DFT results

Calculations on a MnCoAl5(112) slab in P4/mmm, tetragonal with r2SCAN yield a surface energy σ of 1.4 J m-2. Calculations on a Ga4GeSb2Te(102) slab in I-42m, tetragonal with the study of adsorption in HSE06+D4 (starting from r²SCAN+rVV10's structures) yield a CO adsorption energy (HSE06+D4) of -0.42 eV. With r2SCAN, we obtain for an interstitial fluorine atom in Fe5Ge in P-3m1, trigonal a V(host + one F atom) − V(host) of 15.3 Å3 and a Δμ_tot of the cell upon incorporation of a single F atom of 1.62 μB. Calculations on W15MnB16 in C2, monoclinic with r2SCAN yield a bulk modulus B0 of 346 GPa. Calculations on L12 LaSn3 with r²SCAN+rVV10 yield a modulus of rigidity of 30 GPa and a Young modulus of 78 GPa. Experiment gives it a Young's modulus of 64 GPa (nanoindentation). With r2SCAN, we obtain for MgB2O4 in P21/c, monoclinic an enthalpy of formation of -2.7 eV/atom. Calculations on a Zr5Sn4(10-10) slab in P63/mcm, hexagonal with r2SCAN yield an electron work function of 4.4 eV. With r²SCAN+rVV10, with faces that a learned potential relaxed and DFT didn't, we obtain for TiGeTe4 in Cmc21 an E_f (5 nm NP, from slabs relaxed by MLIP, not DFT) of -0.338 eV/atom.